1. EuHg (space group Pm-3m): HSE06 V/N 31 Å³/atom [measured: volume = 29.21 Å³/atom (diffraction)]
2. wolframite nickel tungstate, +1% isotropic strain within the (010) plane: PBEsol V/N 11 Å³/atom [measured: unstrained NiWO4 (P2/c): volume = 10.65 Å³/atom (diffraction)]
3. cubic W₄NiGaS₈ (space group F4̄3m, cubic): HSE06 electronic DOS in a window of about ±0.4 eV centered on the Fermi energy 0.387 states/eV per atom
4. CBrN (space group I4mm), at 2 GPa: DD-PBE0 absorption edge at α = 10 μm⁻¹ 8.975 eV, reflectance R at λ = 589 nm 5.827 %, n(589 nm) 1.636, k (589 nm) 0.000, n(193 nm) 1.830, k (193 nm) 0.000
5. monoclinic Zn₂InAl₃O₈ (space group Cm, monoclinic): PBEsol electron effective mass 0.29 m₀
6. tetragonal Eu₂Zn₇Al (space group P4̄m2, tetragonal), ε_[110] = -1%, uniaxial: HSE06 V/N 20 Å³/atom
7. hexagonal CaNbB₄ (space group P6/mmm, hexagonal): TM V/N 10 Å³/atom
8. orthorhombic CdMgSeTe (space group Pmn2₁, orthorhombic): PBEsol reciprocal of the direction-averaged inverse hole effective mass 0.480 m₀, Voigt–Reuss–Hill shear modulus 14.14 GPa, Hill Young's modulus EH 38.27 GPa, Poisson's ratio (Voigt–Reuss–Hill average) 0.353, longitudinal sound speed in the polycrystalline material 3.624 km/s
9. beta-MoB (space group Cmcm): PET-MAD-S 1.6 (machine-learned potential) V/N 10 Å³/atom [measured: MoB (I41/amd): volume = 10.23 Å³/atom (diffraction)]
10. Zr4InGaC2 (space group R-3m): PET-MAD-S 1.6 (machine-learned potential) formation energy per atom -0.9 eV per atom
11. trigonal Na₂LiFeH₆ (space group P3̄m1, trigonal), moments aligned ↑↑↓: vdW-DF-cx largest on-site spin moment 1.088 μ_B, energy relative to the FM-initialized state 2.338 meV per Fe atom
12. Zn6Te5S (space group I222): Stillinger-Weber (force field) (remark: doubtful: it relaxed to a cell whose proportions differ from the given one's by over 8%) bulk elastic modulus 85 GPa
13. rhombohedral InAl₆P₇ (space group R3m, rhombohedral), ε_[112̄0] = +2%, uniaxial: r2SCAN reciprocal of the direction-averaged inverse hole effective mass 0.417 m₀, elastic strain energy 3.308 meV/atom, uniaxial tensile stress (negative in compression) 2.490 GPa
14. trigonal magnesium orthogermanate (space group P3̄m1, trigonal): SCAN (remark: doubtful: it includes the strain energy of another functional's geometry) formation energy per atom -2.6 eV per atom
15. Y4SeTe5 (space group C2/m): r2SCAN+SOC electronic DOS in a window of about ±0.2 eV centered on the Fermi energy 0.096 states/eV per atom
16. monoclinic TiSn₂PtSe₈ (space group P2/m, monoclinic): r2SCAN+rVV10 (remark: doubtful: the gap is so narrow that the bands may be inverted) electron effective mass 0.78 m₀